{"compound": "VSSe", "space_group": "P3m1", "method": "PET-OMat-S (machine-learned potential)", "remark": "doubtful: it includes the strain energy of another functional's geometry", "enthalpy of formation [eV atom⁻¹]": -0.8}
{"compound": "monoclinic Mo2 S6 W1", "space_group": "Cm, monoclinic", "system": "isolated sheet, 2 layers", "method": "DFT (PBE)", "remark": "doubtful", "EA [eV]": 4.0}
{"compound": "trigonal ordered GaP0.5As0.5 (11-20)", "space_group": "P3m1, trigonal", "system": "3.9 Å film", "method": "PBE0@PBE", "theoretical band gap [eV]": 3.3, "measured": "bulk GaP0.5As0.5 (alloy, F-43m): band gap 2.0 eV (300 K)"}
{"compound": "ilmenite-type MgGeO3 (10-11)", "system": "8.2 Å film", "method": "rigid-ion Morse (force field)", "surface energy [J m-2]": 1.9}